{"compound": "manganese aluminium boride MAB phase", "system": "-2% strain applied along the [100] axis", "method": "r²SCAN+rVV10", "density of states within about 0.2 eV of the Fermi energy [states/eV per atom]": 0.310, "spin polarization P close to the Fermi level [%]": 71.16, "largest on-site spin moment [μ_B]": 0.538, "E_strain [meV/atom]": 4.462, "uniaxial stress (+ tensile, − compressive) [GPa]": -8.340, "experiment": "unstrained Mn2AlB2 (Cmmm): ordered moment 0.71 μB (for Mn, at 1.6 K, by neutron diffraction)"}
{"compound": "beta-strontium dibromide", "method": "BEEF-vdW", "remark": "without LO-TO splitting", "highest optical phonon frequency at Γ [cm-1]": 108}
{"compound": "elemental nitrogen", "space_group": "C2/c", "method": "r²SCAN+D3(BJ)", "minimum optical phonon frequency ω_min at the Γ point (imaginary modes negative) [cm-1]": 54.85}
{"compound": "TiMoS3Te", "space_group": "P3m1", "method": "r²SCAN+rVV10", "remark": "without LO-TO splitting", "highest optical phonon frequency at Γ [cm-1]": 402}
{"compound": "mercury zinc selenide (HgZnSe2)", "space_group": "R3m", "method": "Stillinger-Weber (force field)", "average volume per atom [Å^3/atom]": 25}
{"compound": "magnesium molybdenum tungsten selenide (Mg2MoWSe8)", "space_group": "C2", "method": "vdW-DF-cx", "remark": "doubtful: the gap is so narrow that the bands may be crossed or inverted", "computed bandgap [eV]": 0.0}
{"compound": "Na4H2O2BrCl", "space_group": "Pm", "system": "-3% strain applied along the [010] axis", "method": "HSE06", "average volume per atom [Å^3/atom]": 16}
{"compound": "Ba-Ca-Al compound Ba2CaAl", "space_group": "P4mm", "system": "lattice fixed to that of Sr2CaAl", "method": "PBEsol", "average nearest-neighbour interatomic distance [Å]": 3.403, "Ba-site bond length averaged over the 13 nearest neighbours [Å]": 4.010}
{"compound": "CaCu2S2", "space_group": "P-3m1", "method": "HSE06", "unit-cell edge length a [Å]": 3.933, "lattice parameter c [Å]": 6.520, "volumetric mass density [g/cc]": 4.396, "average nearest-neighbour interatomic distance [Å]": 2.484, "mean bond length at the S site for 4-fold coordination [Å]": 2.402, "experiment": "a = 3.94, c = 6.523 Å (single crystal, single-crystal X-ray diffraction)"}
{"compound": "vanadium(IV) sulfide", "space_group": "R-3m", "system": "biaxial ε∥ = -0.8%, (0001) plane", "method": "HSE06+D3(BJ)", "average volume per atom [Å^3/atom]": 16}
{"compound": "Mo2SSe3", "space_group": "P-3m1", "method": "r²SCAN+rVV10", "average volume per atom [Å^3/atom]": 20}
{"compound": "magnesium vanadium iodide (MgVI4)", "space_group": "R-3m", "system": "+3.6% strain applied along the [11-20] axis", "method": "PBEsol+DMFT", "maximum long-time d-shell magnetic moment in the paramagnetic phase [μ_B]": 3.026, "maximum instantaneous local moment of a d shell [μ_B]": 3.113}
{"compound": "manganese diantimonide", "space_group": "I4/mcm", "method": "HSEsol", "average volume per atom [Å^3/atom]": 22}
{"compound": "Ca-Y-Cu-Al compound CaYCuAl", "space_group": "F-43m", "system": "lattice fixed to that of CaYCuGa", "method": "r²SCAN+rVV10", "density of states within about 0.2 eV of the Fermi energy [states/eV per atom]": 0.537, "average Fermi velocity [10⁵ m/s]": 5.235}
{"compound": "Ba-Rh-Au compound BaRhAu2", "space_group": "R-3m", "method": "HSE06", "average volume per atom [Å^3/atom]": 25}
{"compound": "lithium niobite", "space_group": "P63/mmc", "system": "ε = +3% along [11-20], all other strain components zero", "method": "optPBE-vdW", "E_strain [meV/atom]": 10.11, "uniaxial stress (+ tensile, − compressive) [GPa]": 11.20}
{"compound": "Ba2PtZn", "space_group": "Amm2", "method": "PET-OMAD-S (machine-learned potential)", "minimum optical phonon frequency ω_min at the Γ point (imaginary modes negative) [cm-1]": 50.18}
{"compound": "Mn-Ru-Al compound MnRu2Al", "space_group": "R-3m", "method": "PBEsol", "formation energy per atom [eV/atom]": -0.4}
{"compound": "Bi2ScO4F", "space_group": "C2/m", "method": "HSE06", "computed bandgap [eV]": 3.6}
{"compound": "cesium lithium phosphide (CsLi2P)", "space_group": "R-3m", "method": "QSGW", "computed lowest direct band-gap energy E_dir [eV]": 2.086}
{"compound": "ZrPtSSe3", "space_group": "P3m1", "method": "optB88-vdW", "remark": "doubtful: the gap is so narrow that the bands may be crossed or inverted", "computed lowest direct band-gap energy E_dir [eV]": 0.708}
{"compound": "Pt-Nb-V compound Pt4NbV3", "space_group": "I4/mmm", "method": "r²SCAN+rVV10", "average volume per atom [Å^3/atom]": 14}
{"compound": "Li-Zn compound Li3Zn", "space_group": "I4/mmm", "method": "WC", "density of states within about 0.2 eV of the Fermi energy [states/eV per atom]": 0.397, "average Fermi velocity [10⁵ m/s]": 8.222}
{"compound": "BeZn3STe3", "space_group": "R3m", "method": "PBEsol", "average volume per atom [Å^3/atom]": 24}
{"compound": "Hg7SeTe6", "space_group": "R3m", "method": "PET-OMAD-S (machine-learned potential)", "formation energy per atom [eV/atom]": -0.1}
{"compound": "calcium tin fluoride (Ca3SnF2)", "space_group": "Cmcm", "system": "biaxial ε∥ = +0.8%, (001) plane", "method": "PBEsol", "average volume per atom [Å^3/atom]": 23}
{"compound": "calcium indium selenide (CaIn2Se4)", "space_group": "I422", "method": "r²SCAN", "remark": "without LO-TO splitting", "highest optical phonon frequency at Γ [cm-1]": 248}
{"compound": "cadmium mercury zinc sulfide (CdHg2ZnS4)", "space_group": "Cm", "system": "-1.5% strain applied along the [100] axis", "method": "r²SCAN", "E_strain [meV/atom]": 1.197, "uniaxial stress (+ tensile, − compressive) [GPa]": -1.051}
{"compound": "mercury zinc sulfide (HgZn2S3)", "space_group": "P63mc", "method": "PBEsol", "remark": "doubtful", "εs": 12}
{"compound": "calcium tin iodide (Ca2SnI6)", "space_group": "C2/m", "method": "MS2", "remark": "doubtful: it includes the strain energy of another functional's geometry", "formation energy per atom [eV/atom]": -1.4}
{"compound": "gallium aluminum antimonide (Ga4AlSb5)", "space_group": "Imm2", "method": "MACE-MPA-0 (machine-learned potential)", "average volume per atom [Å^3/atom]": 30}
{"compound": "L12 TiPd3", "system": "biaxial ε∥ = -2%, (001) plane", "method": "MEAM (force field)", "average volume per atom [Å^3/atom]": 15, "experiment": "unstrained TiPd3 (Pm-3m): volume 13.94 Å³/atom (diffraction)"}